DFT results

Within HSE06 hybrid DFT, CdDyRbSe₃ (Cmcm) (remark: 4f levels left out) is found to have a calculated smallest valence-to-conduction band separation at the same k-point of 3.00 eV.

AlK₃Cs₆Sb₄ (10-12) (P6₃/mmc) was studied in the study of adsorption in HSE06+D4 (starting from r²SCAN+rVV10's structures), where its C adsorption energy (HSE06+D4) equals 4.76 eV.

Within HSE06 hybrid DFT, Y₂O₄ (C2/m) is found to have a calculated smallest valence-to-conduction band separation at the same k-point of 5.94 eV and a calculated SOC-corrected band gap of 5.75 eV.

Within the study of a defect (r²SCAN, against HSE06's band edges, with one trapped carrier's self-interaction removed), a carbon interstitial in MgO is found to have a formation energy of the defect with the Fermi level at mid-gap, under growth conditions that favour it of 8.08 eV and an interstitial E_f at E_F = E_g/2 (elemental chemical potential) of 8.08 eV.

NiCaF₆ (R-3) was studied in r2SCAN meta-GGA, where its calculated band-gap energy equals 2.4 eV.

Within r2SCAN meta-GGA, ScB3O6 (C2) is found to have a density of 2.51 g cm⁻³, an energy relative to the most stable decomposition products of 42 meV/atom and a cohesive energy of 6.84 eV per atom.

Within r2SCAN meta-GGA, AlZr₃N (130) (Cmcm) is found to have a work function φ of 3.7 eV.

Ir₂MoTi₃ (131) (Cmmm) was studied in r2SCAN meta-GGA, where its surface energy σ equals 2.6 J/m2.

LaAg₄In₃Se₈O₃₂ (C2/m) was studied in r2SCAN meta-GGA, where its atomic volume equals 15 A^3/atom.

Within r2SCAN meta-GGA, Rh₈NiSr₇Te₈O₄₈ (P1) is found to have a formation energy of -1.5 eV per atom.

NbV3O8 (Cmmm) was studied in HSE06 hybrid DFT, where its calculated band-gap energy equals 1.6 eV.

Within r²SCAN+rVV10, SrN₆ (001) (P2₁/m) is found to have an IE (semilocal DFT) of 6.38 eV and an electron affinity at the semilocal level of 2.07 eV.

A boron interstitial in CdMgSi₂P₄ (I-4) was studied in r²SCAN, against HSE06's band edges, where its donor ionization energy ΔE_D from the conduction band edge equals 0.65 eV.

Sr4Mg3CdCo4(PO4)8 (P1) was studied in r²SCAN+U, where its calculated band-gap energy equals 3.5 eV.

Experimentally, LuPO4 (I41/amd) has a shear modulus of 73.3 GPa (Hill average of elastic constants measured by Brillouin scattering) and a Young's modulus of 192.1 GPa (Hill average of elastic constants measured by Brillouin scattering). Within r²SCAN+rVV10, xenotime-type LuPO₄ is found to have a G of 77 GPa and a Young's modulus of 200 GPa.

The (001) surface of ScZr4N4 (C2/m) was studied in r2SCAN meta-GGA, where its work function φ equals 3.3 eV.